r2SCAN+rVV10 predicts that the (010) surface of CsBaInTe3 (Cmcm) has a VBM depth below vacuum of 3.5 eV.
r2SCAN gives Rb2Ge2O3 (I213) a volume per atom of 20 Å³ per atom.
r2SCAN gives alpha-MoB2 (P6/mmm) an E_f of -0.3 eV per atom. As measured, it has a formation enthalpy of -96.2 kJ/mol (hexagonal, 298 K).
r2SCAN gives TaIr (Pmma) a net magnetic moment μ of 0.0 μB/atom.
HSE06 gives Li2Al2TeO7 (R32) a calculated band gap of 3.6 eV.
NEVPT2 gives Ba2Sc2O5 (Ima2) a Cr³⁺ ⁴T2 band energy of 1.72 eV and a ⁴A2→⁴T1(F) transition energy of Cr³⁺ of 2.73 eV.
r2SCAN+rVV10 predicts that the KAcTe2(111) surface (Fm-3m) has a VBM depth below vacuum of 3.9 eV.
r2SCAN+D4 gives YSiTe (P4/nmm) a D_calc of 5.53 g/cm3 and a DOS(E_F) of 0.486 per eV per atom.
band alignment in G0W0 (on r2SCAN's bands) gives the PbInF7(001) surface (P-1) an E_vac − E_VBM at the G0W0 level of 12.33 eV and a one-shot GW electron affinity at the most stable facet of 7.30 eV.
GW (G0W0@r2SCAN) predicts that Y2O2(SO4) (I-42m) has a calculated band gap of 8.0 eV.
Our DFT code (PBEsol) gives AlN: AlN with 1 C, 1 Si and 2 H added, and 1 Al and 1 N removed, structure 2fac40 a ΔE vs. initial structure of -0.66 eV.
RPBE harmonic vibrations gives the Pt3Sn overlayer on Ag(111) (+1.5% strain, 110 °C) a CO–metal stretching vibration frequency in the atop geometry of 450 cm^-1 and a ν_C–O (on-top CO) of 2043 cm^-1.
PBE gives CsIrGe (P4/nmm) a volume per atom of 37 Å³ per atom.
HSE06+D3 predicts that BiO(IO3) (Pca21) has a volume per atom of 14 Å³ per atom. Experiment gives it a volume of 14.96 Å³/atom (296 K, diffraction).
HSE06 predicts that PbThF8 (I-4) has a calculated band gap of 5.2 eV.
r2SCAN+rVV10 gives LiBC (P63/mmc) a net magnetic moment μ of 0.0 μB/atom.
r2SCAN+rVV10 gives the CaNiSiH(103) surface (Pnma) (NM calculation) a work function φ of 3.5 eV.
HSE06 gives TlLuO2Cl2 (P21/m) a calculated direct gap E_g^dir of 3.18 eV.
r2SCAN gives Ni12Sn3Sb2 (I4mm) (remark: the magnetic order is undecided) a largest atomic magnetic moment of 0.11 μB, a saturation magnetization of 0.00 T, a Fermi-level spin polarization magnitude of 8 % and a lowest energy among non-FM spin configurations, referenced to FM of 0.0 meV per magnetic atom.
r2SCAN gives the (101) face of TaO(AsO4) (P212121) a surface energy γ of 1.2 J/m².
r2SCAN+rVV10 gives Ti2IrAu2 (I4/mmm) (NM calculation) a D_calc of 14.18 g/cm3, an E_coh of 5.60 eV per atom and a DOS(E_F) of 0.94 per eV per atom.
Quantum ESPRESSO (PBE, equivalent core) predicts that the Si dimer terminated by H on the left atom and Cl on the right at a strain of +1% has a left-atom Si 2p core level shift of 0.14 eV.
a learned potential, harmonic, on a structure that the potential relaxed and DFT didn't gives Pb5Bi3Te10 (P-3m1) a frequency of the softest zone-centre optic mode with a machine-learning interatomic potential (negative when imaginary) of 13 cm^-1, a highest Γ-point phonon frequency without LO-TO splitting (machine-learning potential) of 136 cm^-1, a lowest cell-doubling zone-boundary phonon frequency (MLIP, imaginary modes shown as negative) of 7 cm^-1, a wavenumber of the largest imaginary mode from a machine-learned force field (written as negative, 0 if absent) of 0 cm^-1, a highest phonon frequency from a machine-learned interatomic potential of 137 cm^-1 and an average phonon frequency from a machine-learning interatomic potential of 74 cm^-1.
r2SCAN+D4 gives ordered MoSe0.5S1.5 (P3m1) a D_calc of 5.41 g/cm3 and a formation energy with respect to competing phases of 7 meV per atom.
VASP (LDA) predicts that Al knocked out of GaAs at +0.3% strain has a TDE of 7.83 eV, a threshold electron energy for displacement of 88.6 keV, a FP formation energy of 4.10 eV and an activation barrier for pair recombination of 0.430 eV.
r2SCAN gives Si: the Si(001) surface with 2 Cl and 1 Si added, structure ee4ff9 a ΔE vs. initial structure of -0.62 eV.
r2SCAN gives the Ac2RuPtGe2(011) surface (Imm2) a surface energy γ of 1.2 J/m².
r2SCAN+rVV10 gives CsPd3Tl2 (P-3m1) a net magnetic moment μ of 0.0 μB/atom.
HSE06+D3 predicts that Cs2Ba2Mg3(CO3)6 (R-3) has a volume per atom of 13 Å³ per atom.
r2SCAN+rVV10 predicts that Ge3S4F4 (P-4) has an E_f of -1.4 eV per atom.
the study of a defect (r2SCAN+rVV10, against HSE06's band edges) gives the hydrogen interstitial in SrSnS2 (P21/c) a defect formation energy E_f (E_F at midgap, most favorable chemical potentials) of 1.86 eV.
r2SCAN predicts that the MgCu2-type SrPt2(111) surface has a work function φ of 2.7 eV.